formula; symmetry; case; observed; theory; remark; result
lawrencite (iron(II) chloride); -; -; ordered moment 4.2 μB (for Fe, 4.2 K); revPBE+D3; D3 may have made this false; Fe spin magnetic moment ms 3.48 μ_B
NaCl-type barium sulphide; -; -; a = 6.381 Å (NaCl (B1) type); SCAN; -; lattice parameter a 6.416 Å
Sc5Ga3; P63/mcm; -; -; HSEsol; -; net magnetic moment μ 0.0 μB per atom
rock-salt yttrium mononitride; Fm3̄m, No. 225; -; formation enthalpy -299.2 kJ/mol (cubic, 298 K); PBEsol; -; ΔHf -1.9 eV atom⁻¹
In₂Li₂SiSe₆; Cc, No. 9; -; band gap 2.54 eV (powder); PBEsol; -; calculated Eg (direct) 1.47 eV
NaCl-type uranium mononitride; -; -; ordered moment 0.75 μB (NaCl type, for U, 0 K, neutron diffraction); r2SCAN+D4; -; U spin magnetic moment ms 1.52 μ_B
lithium metagermanate; Cmc2₁, No. 36; -; static permittivity 9.5; HSE06; -; total (electronic + ionic) dielectric constant 6
Al₂Mg₃Si₃O₁₂; Ia3̄d, No. 230; -; -; r2SCAN; without LO-TO splitting; ω_max(Γ) 1068 cm-1
AlB2-type VB2; P6/mmm; -; Young's modulus 510 GPa; rVV10; -; "polycrystalline shear modulus G 239 GPa; orientation-averaged Young's modulus 559 GPa; isotropic Poisson's ratio 0.171; C11 675 GPa; C12 119 GPa; C13 128 GPa"
Cu3Mg(OH)6Cl2; P-3m1; -; -; r2SCAN0; -; calculated band-gap energy 5.5 eV
kagome Sn₂Fe₃; -; -; net moment 1.26 μB/atom (roughly, at 5 K, by magnetometry, on a single crystal); revPBE+D3; -; net magnetic moment μ 1.2 μB per atom
L12 Pd₃Fe; Pm3̄m, No. 221; -; formation enthalpy -63.99 kJ/mol (high-temperature direct synthesis calorimetry); BEEF-vdW; -; ΔHf -0.1 eV atom⁻¹
α-Ti; P63/mmc; -; a = 2.95, c = 4.681 Å (α (hcp), XRD); rev-vdW-DF2; -; "lattice parameter a 2.913 Å; c 4.612 Å"
geikielite (MgTiO3); R-3; -; -; revTPSS; -; "C33 267 GPa; C44 81.8 GPa; C66 93.9 GPa"
CdYCsSe₃; Cmcm, No. 63; -; volume 30.91 Å³/atom (153 K, diffraction); revPBE; -; atomic volume 35 Å3/atom
zircon-type YAsO4; I41/amd; on the r2SCAN structure; -; G₀W₀@r2SCAN; -; calculated band-gap energy 7.2 eV